Computed values

| crystal | space group | system | method | computed VBM–CBM gap [eV] | experiment |
|---|---|---|---|---|---|
| Cd8SeTe7 | R3m | - | hybrid DFT (HSE06) | 1.28 | - |
| antiperovskite tetracobalt nitride | - | - | AM05+SOC | 0.00 | - |
| Zn4Ag4Bi3Sb | I4mm | - | DFT (PBEsol) | 0.00 | - |
| H-type lanthanum disilicate | - | +1.5% axial strain along [010] at fixed cross-section | AM05 | 4.66 | - |
| hafnium niobium phosphide (HfNb2P) | Cmcm | under 20 GPa pressure | HSEsol | 0.00 | - |
| Al2SiO5 | Pnnm | +5.4% shear strain between [100] and [001] | hybrid DFT (HSE06) | 6.80 | unstrained Al2SiO5 (andalusite, Pnnm): band gap 9.2 eV (300 K, normal-incidence specular reflectance) |
| beta-InSe | P63/mmc | - | HSE06+D3 | 1.28 | band gap 1.34 eV (as the energy of the lowest free exciton, at 17 K, by optical absorption, on a single crystal) |
| La6FeBi2 | P-62m | on the lattice of Y6FeBi2 | PBEsol+DMFT | 0.00 | - |
| Zr6RuRh intermetallic | I4/mmm | biaxially strained by -1.2% in the (001) plane | DFT (r2SCAN) | 0.00 | - |
| silver silicide (Ag8Si) | I4/mmm | - | WC | 0.00 | - |
| CO2 | P42/mnm | - | DFT (LDA) | 6.43 | - |
| WOBr4 | I4 | -2.25% biaxial strain in the (001) plane, other dimensions held | M11-L | 1.41 | - |
| rubidium niobium sulfide (Rb3Nb2S11) | C2/c | using the K3Nb2S11 cell parameters | hybrid DFT (HSE06) | 2.36 | - |
| Cd2Ge3O8 | C2/m | - | DFT (r2SCAN) | 2.37 | - |
| potassium nickel palladium sulfide (K4NiPdS4) | C2/m | biaxially strained by -2.4% in the (001) plane | DFT (r2SCAN) | 1.04 | - |
| platinum telluride (Pt2Te3) | R-3m | - | hybrid DFT (HSE06) | 0.00 | - |
| MgZn2SeTe2 | Immm | - | DFT (PBEsol) | 0.00 | - |
| Sr3Pb2O7 | I4/mmm | - | hybrid DFT (HSE06) | 1.43 | - |
| cesium thallium fluoride (CsTlF2) | Amm2 | using the RbTlF2 cell parameters | DD-r²SCANH | 5.54 | - |
| C5H5NO3 | P-1 | - | HSE06+D3(BJ) | 4.59 | - |
| CsNa2OCl | P4/mbm | - | hybrid DFT (HSE06) | 2.12 | - |
| YAuCu4 intermetallic | F-43m | - | DFT (r2SCAN) | 0.00 | - |
| V7Zn intermetallic | I4/mmm | - | hybrid DFT (HSE06) | 0.00 | - |
| FeCo9Pt2 intermetallic | P3m1 | - | PBEsol+SOC | 0.00 | - |